| Crystal | Space group | Case | Method | Result | observed |
|---|---|---|---|---|---|
| aluminum monoselenide (AlSe) | P6₃/mmc | - | r2SCAN+rVV10 | formation energy -0.82 eV per atom | - |
| CaSb₂Te₄ | R-3m | - | derived from AMSET without the carriers' screening of phonons (r2SCAN's bands fitted to HSE06's, with spin-orbit coupling), and from the phonons' Boltzmann equation (r2SCAN+rVV10) | peak figure of merit with holes at 600 K for the lattice scaled from 300 K 0.206 | - |
| Ruddlesden–Popper Sr₃V₂O₇ | - | gap: own, wavelength: 248, period: 100, width: 30, height: 150 | r2SCAN+U, with independent particles | film's refractive index n at 248 nm 2.07; film's extinction coefficient k at 248 nm 1.10 | - |
| indium oxyhydroxide (InO(OH)) | Pmn2₁ | - | HSE06 | calculated least direct gap 3.53 eV | optical gap 3.7 eV (at an unstated temperature, by diffuse reflectance, on a powder) |
| ordered GaSb₀.₅As₀.₅ | I-42d | - | r2SCAN+rVV10 | lattice thermal conductivity in its best direction at 300 K by the Boltzmann equation in r2SCAN 22.80 W/(m K) | - |
| tetragonal zinc orthotitanate | - | - | r2SCAN | shear modulus 66 GPa; Young's modulus 175 GPa | - |
| ordered Cd₀.₅Zn₀.₅S | P-4m2 | - | r2SCAN | density 4.50 g/cm³; energy above competing phases 20 meV/atom; cohesive energy 2.99 eV/atom | - |
| AgPtO2 | P2/m | - | HSE06 | volume 13.5 Å³ per atom | - |